Calculations on trigonal YScO₃ (P3m1, No. 156) with DFT (r2SCAN) yield a calculated band-gap energy of 4.05 eV. In the lab, YScO3 (amorphous) shows a band gap of 6.0 eV (film).
Calculations on rhombohedral WSTe (R3m, No. 160) (at 4 GPa) with DFT (LDA) yield a V/N of 19.0 Å^3/atom.
Calculations on ScAlN2 (C2/m) (+0.8% biaxial strain in the (010) plane) with DFT (PBEsol) yield a calculated minimum direct energy gap of 1.631 eV.
Calculations on orthorhombic Au₃TaS₂Te₂ (Cmm2, No. 35) with DFT (r2SCAN) yield a V/N of 28.4 Å^3/atom.
Calculations on InGaSeTe (R3m) (-3% biaxial strain in the (0001) plane, other dimensions held) with PBE+D3(BJ) yield a lowest optical-branch frequency at the BZ center (negative for an imaginary mode) of 42.48 1/cm.
Calculations on trigonal TiSn₂SSe₅ (P3m1, No. 156) (-1.5% uniaxial strain along [11-20]) with r2SCAN+D3(BJ) yield a V/N of 24.2 Å^3/atom.
With rev-vdW-DF2, we obtain for trigonal PbGe₂SnTe₅ (P3m1, No. 156) (at 1 GPa) a calculated band-gap energy of 0.00 eV.
With DFT (PBEsol), we obtain for orthorhombic SnGeSi₂O₈ (Imm2, No. 44) (at 15 GPa) an electron band mass of 0.34 mₑ.
Calculations on cubic AlN (F4̄3m, No. 216) with HSE06@PBE yield a calculated minimum direct energy gap of 5.507 eV. As measured, AlN (F-43m) has a smallest direct gap of 5.93 eV (film, spectroscopic ellipsometry).
Calculations on rhombohedral Y₃AlN₄ (R3̄m, No. 166) with DFT (PBEsol) yield a calculated band-gap energy of 0.33 eV.
With DFT (PBE), we obtain for orthorhombic MoCoB (Pnma, No. 62) an electronic density of states near the Fermi level (within about 0.4 eV) of 0.558 states/eV per atom.
Calculations on trigonal WMoSSe₃ (P3m1, No. 156) (-3% biaxial strain in the (0001) plane) with vdW-DF-C09 yield a hole effective mass (harmonic mean over directions) of 1.300 mₑ.
Calculations on Fe3Pd2 (I4/mmm) with PET-OMat-S (machine-learned potential) (remark: without LO-TO splitting) yield a maximum zone-center phonon frequency (no LO-TO splitting) of 271 1/cm.
Calculations on ZrLiPb2 (P4/nmm) (on the lattice of ZrCuPb2) with LAK yield an electronic density of states near the Fermi level (within about 0.2 eV) of 0.462 states/eV per atom.
With LAK, we obtain for tetragonal MgO (P4₂/mnm, No. 136) (+1% uniaxial strain along [001]) a calculated band-gap energy of 4.23 eV. Experimentally, unstrained MgO (rock salt, Fm-3m) has a band gap of 7.83 eV.
Calculations on monoclinic CrMn₂S₃ (C2/m, No. 12) with MACE-MPA-0 (machine-learned potential) yield a V/N of 16.3 Å^3/atom.
Calculations on rock salt ScAs with DFT (LDA) yield an electronic density of states near the Fermi level (within about 0.2 eV) of 0.140 states/eV per atom.
With GFN1-xTB (tight binding), we obtain for trigonal GeSi₄C₅ (P3m1, No. 156) a hole effective mass (harmonic mean over directions) of 0.847 mₑ.
With DFT (PBE), we obtain for trigonal Ga₃NPAs (P3m1, No. 156) a ΔE_f of -0.16 eV/atom.
Calculations on trigonal InGa₇P₈ (P3m1, No. 156) (+1% biaxial strain in the (0001) plane) with DFT (LDA) yield a V/N of 20.6 Å^3/atom.
Calculations on rhombohedral NiFe (R3̄m, No. 166) with DFT (PBEsol) yield a net magnetization of 1.60 μB per atom. In the lab, Fe0.5Ni0.5 (alloy, Fm-3m) shows a saturation moment per atom of 1.69 μB (experimental value quoted from Swartzendruber et al.).
With DFT (LDA), we obtain for trigonal AsI₃ (P3̄1m, No. 162) a calculated minimum direct energy gap of 1.886 eV.
With MACE-MPA-0 (machine-learned potential), we obtain for hexagonal MoN (P6₃/mmc, No. 194) (+1.6% uniaxial strain along [0001]) an energy relative to the unstrained structure of 5.686 meV atom⁻¹ and a uniaxial stress (tension positive) of 11.37 GPa.
Calculations on MgCdZnSe3 (P3m1) with HSE06@PBE yield a calculated minimum direct energy gap of 1.866 eV.
Calculations on Ba2TiPbO6 (Fm-3m) with SevenNet-0 (machine-learned potential) yield a ΔE_f of -2.42 eV/atom.
With DFT (PBE), we obtain for Sc2GaAlO6 (Cm) (at 5 GPa) (remark: doubtful) a hole effective mass (harmonic mean over directions) of 5.229 mₑ.
With CHGNet 0.3.0 (machine-learned potential), we obtain for chalcopyrite AgGaS₂ (I4̄2d, No. 122) (at 2 GPa) a V/N of 21.3 Å^3/atom. Experiment gives AgGaS2 (I-42d) at ambient pressure a volume of 21.15 Å³/atom (diffraction).
Calculations on tetragonal CdCoO₂ (P4̄m2, No. 115) with SevenNet-l3i5 (machine-learned potential) (remark: not the ground state) yield a lowest optical-branch frequency at the BZ center (negative for an imaginary mode) of 88.74 1/cm.
With DFT (PBEsol), we obtain for trigonal Cd₃ZnSe₄ (P3m1, No. 156) (+1.5% uniaxial strain along [11-20]) a lattice parameter a of 4.200 Å, a unit-cell parameter c of 13.82 Å, a mass density of 5.590 g/cm³, a ⟨d_NN⟩ of 2.558 Å, a distance from cadmium to the closest atom in its first coordination shell of 2.609 Å and a longest Cd bond length in the first coordination shell of 2.632 Å.
Calculations on orthorhombic Sn₆Te₅Se (Amm2, No. 38) with rev-vdW-DF2 yield a V/N of 31.0 Å^3/atom.
With SCAN, we obtain for ScAuGe (P4/nmm) a calculated band-gap energy of 0.00 eV.
Calculations on monoclinic Ir₃Co₅Si₈ (Cm, No. 8) with DFT (PBE) yield a V/N of 12.7 Å^3/atom.